First-principles data

WC predicts that TlLaSTe [R3m] (on the lattice of KLaSTe) has a computed lowest direct bandgap of 2.114 eV. HSE06 predicts that Al2 Ga1 Sb3 [C222_1, #20] has a computed lowest direct bandgap of 1.560 eV. PBEsol predicts that Al1 Cd1 Sb1 Se1 [R3m, #160] (-3% equibiaxial strain in (0001), other strain components zero) has a computed lowest direct bandgap of 0.422 eV. evGW0@r2SCAN gives Ba1 C1 N2 [R-3m, #166] a computed lowest direct bandgap of 5.808 eV. HSE06 gives MgPb3SnS5 [R3m] a computed lowest direct bandgap of 0.771 eV. Experiment gives unstrained Ag3 As1 O4 (P-43n) a band gap of 1.55 eV (powder, diffuse reflectance). HSE06 gives Ag3 As1 O4 [P-43n, #218] ((001) in-plane biaxial strain of +1%) a computed lowest direct bandgap of 1.370 eV. PBEsol predicts that half-Heusler ZrRuTe (uniaxially strained by +1.6% along [111]) has a computed lowest direct bandgap of 1.036 eV. HSE06 gives ordered Mg0.5Zn0.5S0.75Se0.25 [Pm, #6] (uniaxially strained by +0.8% along [010]) a computed lowest direct bandgap of 3.410 eV. DD-r2SCANH predicts that H1 O1 Se1 Y1 [P2_1/m, #11] ((001) in-plane biaxial strain of -1.5%) has a computed lowest direct bandgap of 4.384 eV. DSH gives Mg6 O8 Ti1 [Fm-3m, #225] (uniaxially strained by -1.5% along [001]) a computed lowest direct bandgap of 7.749 eV. As measured, In0.5Ga0.5N (alloy, wurtzite, P63mc) has a band gap of 1.75 eV (film, 295 K, optical absorption). AM05 gives ordered In0.5Ga0.5N [R-3m, #166] (same cell size and shape as ScGaN2) a computed lowest direct bandgap of 0.923 eV. evGW@r2SCAN gives Ag2 Br2 Cl2 Hg1 [C2, #5] (strained +2.25% in shear between [001] and [010]) a computed lowest direct bandgap of 3.587 eV. PBE0 gives Cs1 H1 S3 [P2_1, #4] a computed lowest direct bandgap of 3.856 eV. PBEsol gives RbKZnSn [P21/m] a computed lowest direct bandgap of 0.525 eV. HSE06 gives ordered LiAl0.5Ga0.5Se2 [I-4, #82] a computed lowest direct bandgap of 3.582 eV, a mh* (harmonic average over directions) of 0.530 m0, a G_VRH of 19.80 GPa, an E_Hill of 50.96 GPa, a C11 of 57.84 GPa and a C12 of 24.84 GPa. HSE06 predicts that GaAl3PAs3 [Cm] has a computed lowest direct bandgap of 2.399 eV.